Simulation summary

[vdW-DF3-opt2] tetragonal SrMg₃SiN₄ (I4₁/a): theoretical band gap Eg = 2.59 eV; vs experiment: band gap = 3.9 eV (approximate)
[BLYP] bismuthinite (bismuth(III) sulfide) (remark: it relaxed far from the starting structure; of the electrons alone, at long wavelengths): refractive index (RI) = 2.94, optical birefringence = 1.09
[revPBE+D3] orthorhombic GdScS₃ (Pnma): local spin moment on Gd = 6.88 μB
[HSE06] hexagonal DyCuGe (P6₃mc): a-axis lattice constant = 4.254 Å, c = 7.233 Å; vs experiment: a = 4.231, c = 7.179 Å (polycrystal, 300 K, powder XRD)